Calculated properties

A (111) slab of GaIn8Pt3 (#221) (7.4 Å thick layer) was studied in r2SCAN+SOC, where its density of states within about 0.2 eV of the Fermi energy equals 0.389 states/eV per atom.

Within mBEEF, a thin (001)-oriented layer of C5Hf4V (approximately 11 Å thick, {100} in cubic notation) is found to have a work function φ of 4.03 eV.

A Pt dopant on a Ga site in beta-GaSe (on 1 of 16 sublattice sites) was studied in r2SCAN+D3(BJ) (remark: doubtful: it includes the strain energy of another functional's geometry), where its ΔE_sub equals 2.09 eV.

A (110) slab of NbSnTi2 (#40) (4.3 Å thick layer) was studied in DFT-r2SCAN, where its work function φ equals 3.92 eV.

Within DFT-r2SCAN, the (100) surface of β-BiFeO3 (Pnma) (8.3 Å film) (remark: not the ground state) is found to have a CBM depth below vacuum of 4.74 eV.

A Ge dopant on a B site in BMg3N3 (#194) (with 25% germanium) was studied in DFT (LDA) (remark: doubtful: the moment doesn't fit the electron count, so bands are partly filled on this k-mesh), where its total spin moment m_s of the cell equals 0.752 μB and its largest local magnetic moment (spin contribution) equals 0.139 μB.

Mg5Rh6Te (Cmmm) was studied in PET-OMat-S (machine-learned potential), where its mean atomic volume equals 15.4 Å³ per atom.

A Bi dopant on a Te site (next to 1 Ag, 1 Cu and 2 In) in Ag3CuIn4Te8 (#81) (on 1 of 16 sublattice sites) was studied in PET-OMat-S (machine-learned potential), where its ΔE_sub equals 1.14 eV.

Within DFT (LDA), an O dopant on a N site (3-fold site) in a sheet of N3W2 (on 1 of 21 sublattice sites) is found to have a density of states within about 0.4 eV of the Fermi energy of 0.362 states/eV per atom.

As5Ga5InP (#3) was studied in LMBJ, where its calculated maximum gap around the Fermi energy equals 1.433 eV and its calculated energy gap between occupied and unoccupied states equals 1.433 eV.

A Ga dopant on an As site (next to 6 Nb) in AsCNbTa (#187) (on 1 of 8 sublattice sites) was studied in OFR2 (remark: doubtful: it includes the strain energy of another functional's geometry), where its ΔE_sub equals 0.72 eV.

Within DFT-r2SCAN, a Si dopant on an In site (8-fold site) in In9Mg2Sr3 (#12) (on 1 of 18 sublattice sites) is found to have a density of states within about 0.4 eV of the Fermi energy of 0.369 states/eV per atom.

Within MACE-MPA-0 (machine-learned potential), a (101) slab of rutile O2V (11.9 Å thick layer) is found to have a surface energy per unit area of 0.94 J m-2.

The neutral O self-interstitial in Fe2HfO6Pb (#38) (30 atoms/cell) was studied in DFT-PBEsol (remark: not the ground state), where its maximum displacement of a host atom from its unrelaxed position equals 1.233 angstrom.

As10B24HgP10Sb5 (#5) was studied in DFT-r2SCAN (remark: doubtful: the moment doesn't fit the electron count, so bands are partly filled on this k-mesh), where its largest local magnetic moment (spin contribution) equals 0.044 μB.

A (110) slab of chalcopyrite AgInSe2 (4.3 Å thick layer) was studied in DFT-r2SCAN, where its ionization potential (IP) equals 6.12 eV.

Within evGW0@r2SCAN, Se substituting for Cl in KAgRuCl6 (P312) (5.56% Se) is found to have a calculated maximum gap around the Fermi energy of 1.214 eV and a calculated energy gap between occupied and unoccupied states of 1.211 eV.

AlC2W (#156) was studied in r2SCAN+rVV10, where its density of states within about 0.4 eV of the Fermi energy equals 0.359 states/eV per atom.

Within DFT-HSE06, Cl3HgTl (#62) is found to have a calculated maximum gap around the Fermi energy of 4.107 eV and a calculated energy gap between occupied and unoccupied states of 4.107 eV. In experiments on it, the band gap is 2.74 eV (single crystal, 292 K, optical absorption edge).

Within DFT-HSE06, a (010) slab of HfMoSb4 (#8) (9.0 Å thick layer) is found to have a calculated VBM–CBM gap of 0.00 eV.

A nanosheet of HIOPb was studied in DFT-r2SCAN, where its lattice parameter along the a axis equals 4.288 angstrom, its unit-cell parameter b equals 11.82 angstrom and its z_max − z_min of the atomic positions equals 4.378 angstrom.

The (100) surface of La3Ir (Pnma) (3.7 Å film) was studied in DFT-r2SCAN, where its density of states within about 0.2 eV of the Fermi energy equals 1.538 states/eV per atom.

A (100) slab of GeLaTa (#129) (6.1 Å thick layer) was studied in DFT-r2SCAN, where its surface energy per unit area equals 1.61 J m-2.

Co3Cu3Ni (#107) was studied in DFT-PBEsol, where its enthalpy of formation equals 0.08 eV per atom.

GeSi4 (I41/amd) was studied in MACE-MPA-0 (machine-learned potential), where its mean atomic volume equals 20.9 Å³ per atom.

Within HISS, the (010) surface of SrZnGa (Imm2) (11.3 Å film) (remark: doubtful) is found to have a density of states within about 0.2 eV of the Fermi energy of 0.318 states/eV per atom.

A Pd dopant on an Au site (next to 7 Au and 3 In) in Au7In3 (#165) (on 1 of 42 sublattice sites) was studied in DFT-r2SCAN, where its density of states within about 0.4 eV of the Fermi energy equals 0.237 states/eV per atom.

Within r2SCAN0, Bi2O4Sr (#12) is found to have a calculated maximum gap around the Fermi energy of 4.415 eV and a calculated energy gap between occupied and unoccupied states of 4.415 eV.

Rh4NiSi2 (R-3m) was studied in PET-OMat-S (machine-learned potential), where its enthalpy of formation equals -0.58 eV per atom.

Within DFT (LDA), a vanadium dopant on a Mo site (14-fold site) in Co3Mo4 (#191) (with 6.25% vanadium) is found to have a density of states within about 0.4 eV of the Fermi energy of 1.050 states/eV per atom.

The (001) surface of V3Mo3Al (P-1) (11.4 Å film) was studied in HSE12, where its work function φ equals 4.48 eV.

Sr substituting for Ca in Ca2RuZn3 (R-3m) (1 in 8) was studied in DFT-r2SCAN, where its density of states within about 0.4 eV of the Fermi energy equals 0.486 states/eV per atom.